{"formula": "FeO", "sg": "C2/m", "xc": "r2SCANh", "formation enthalpy [eV/atom]": -1.4, "observed": "FeO (Fm-3m): formation enthalpy = -272 kJ/mol (powder, tabulated thermochemical value)"}
{"formula": "Mn₈Co₃Ni₃Pt₂", "sg": "Pm-3m, #221", "xc": "r²SCAN", "net magnetization [μB/atom]": 2.3}
{"formula": "LiMnFeO₃", "sg": "C222₁, #20", "xc": "r²SCAN", "FM stabilisation energy against the most favourable competing order [meV per magnetic atom]": -383.6}
{"formula": "rhombohedral potassium iodate", "xc": "DD-r2SCANH with spin-orbit coupling", "difference between the lowest direct and fundamental band gaps (E_dir − E_g) in DD-r2SCANH [eV]": 0.00}
{"formula": "Cu₇S₈", "sg": "R-3m, #166", "xc": "GGA-PBE", "computed energy band gap [eV]": 0.0}
{"formula": "KNi₂Se₂", "sg": "I4/mmm, #139", "xc": "GGA-PBEsol", "calculated density [g/cc]": 5.44, "electronic DOS g(E_F) [per eV per atom]": 1.03}
{"formula": "CaMnIrO₆", "sg": "Fdd2, #43", "xc": "r²SCAN", "maximum local magnetic moment [μB]": 2.43, "spontaneous magnetization [T]": 0.00}
{"formula": "SrTi(BO₃)₂", "sg": "P-31c, #163", "xc": "r²SCAN", "net magnetization [μB/atom]": 0.0}
{"formula": "Cs2AgAlC6", "sg": "Amm2", "xc": "r²SCAN", "average volume per atom [A^3/atom]": 27}
{"formula": "Sr2AlSbO6", "sg": "P4/mmm", "xc": "r²SCAN", "net magnetization [μB/atom]": 0.0}
{"formula": "Cu(NO₃)₂ (copper nitrate)", "sg": "C2/c, #15", "xc": "r²SCAN", "net magnetization [μB/atom]": 0.0}
{"formula": "TiNiAl2", "sg": "Cmcm", "xc": "r²SCAN", "bulk modulus [GPa]": 140}
{"formula": "RbLaF₄", "sg": "I4₁/amd, #141", "xc": "r²SCAN", "calculated density [g/cc]": 4.59, "energy of cohesion [eV/atom]": 5.33}
{"formula": "rock salt NaCl", "xc": "r2SCAN0", "formation enthalpy [eV/atom]": -2.1, "observed": "formation enthalpy = -414 kJ/mol (298 K)"}
{"formula": "Rb₂K₃Cu₇P₄", "sg": "P-3m1, #164", "xc": "r²SCAN", "computed direct band gap [eV]": 1.64}
{"formula": "Cs₂ThTeO₆", "sg": "P-3m1, #164", "xc": "HSE", "computed energy band gap [eV]": 3.7}